Computed values

Compound; Space group; Case; Theory; Theoretical bandgap energy [eV]; experiment
clinocervantite (SbO₂); -; -; HSE06@PBE; 3.30; SbO2 (Pna21): band gap 3.26 eV (powder, UV-vis absorption at room temperature)
B2 RuAl; -; -1.6% axial strain in the [001] direction; PBEsol; 0.00; unstrained RuAl (Pm-3m): band gap 0 eV (metallic, no gap)
RbPbIClBr; Pmmm; -; PBEsol; 1.24; -
Hf3ZrO8; Amm2; on the lattice of Hf3TiO8; HSE06; 6.18; -
MgSnS₂; -; 2D sheet, uniaxially strained by +4% along a shortest lattice vector, transverse dimensions unchanged; HSE06@PBE; 2.03; -
C15 MgCu₂; -; external pressure of 10 GPa; LDA; 0.00; MgCu2 (Fd-3m) at ambient pressure: band gap 0 eV (metallic, no gap)
HfNbTi₂O₈; Cm, monoclinic; -0.75% equibiaxial strain in (001); PBE; 0.00; -
SnGe₂Si₃N₈; C2/m, monoclinic; -; HSE06@PBE; 2.49; -